Computed values

Crystal & Symmetry & measured & Theory & Volume per atom [Å3/atom] \\
\hline
GeSeO & P3$_{1}$ & - & OFR2 & 20.6 \\
Al$_{3}$NiCu$_{2}$ & P4/mmm & - & DFT-PBEsol & 12.5 \\
SrCaTi2F12 & R-3m & - & DFT-HSE06 & 12.7 \\
rhombohedral BTO & - & volume 12.85 Å³/atom (diffraction) & N12 & 12.8 \\
AgSbOS & P4/nmm & - & HSE06+D3 & 16.4 \\
Y$_{2}$CaTe$_{3}$ & Immm & - & DFT-r2SCAN & 30.1 \\
ordered Hf$_{0.5}$Ti$_{0.5}$PdCuAl & P$\bar{4}$m2 & - & AM05 & 14.6 \\
ordered PbS$_{0.2}$Se$_{0.8}$ & Immm & - & DFT-r2SCAN & 28.9 \\
ordered RhIn$_{0.25}$Al$_{0.75}$ & P4/mmm & - & PET-MAD-S 1.6 (machine-learned potential) & 14.1 \\
ZnMg$_{5}$GeO$_{8}$ & Immm & - & SCAN+rVV10 & 9.8 \\
ordered Cd$_{0.8}$Zn$_{0.2}$S$_{0.2}$Te$_{0.8}$ & C2 & - & PET-MAD-S 1.6 (machine-learned potential) & 31.7 \\
Pt$_{2}$TaHfSi$_{2}$ & Pmn2$_{1}$ & - & vdW-DF3-opt1 & 15.4 \\
Ga$_{2}$Rh$_{2}$Sr & Fddd & - & DFT-r2SCAN & 20.4 \\
ordered OsSi$_{0.75}$Ge$_{0.25}$ & R3 & - & TM & 13.5 \\
ordered Mg$_{0.75}$Cd$_{0.25}$S & P$\bar{4}$3m & - & PET-OMat-S (machine-learned potential) & 23.8 \\
PdMgSrSi$_{2}$ & I$\bar{4}$m2 & - & DFT-PBEsol & 19.3 \\
Co$_{2}$CsP$_{2}$ & I4/mmm & - & MACE-MPA-0 (machine-learned potential) & 20.1 \\
CuYSTe & P2$_{1}$/c & - & r²SCAN+SOC & 21.7 \\
Pb$_{2}$CGe & R3m & - & DFT-PBEsol & 24.7 \\
Sn$_{2}$AuNi$_{3}$Sb & P1 & - & DFT-PBEsol & 17.0 \\
PtGaAlIn$_{6}$O$_{8}$ & F$\bar{4}$3m & - & DFT-HSE06 & 14.6 \\
Au$_{2}$Pd$_{3}$NiTa$_{2}$ & C222 & - & BEEF-vdW & 15.9 \\
AgAs$_{2}$ & P2$_{1}$/c & - & DFT-PBEsol & 22.1 \\
BiIrSe & P2$_{1}$/c & - & DFT-PBEsol & 21.8 \\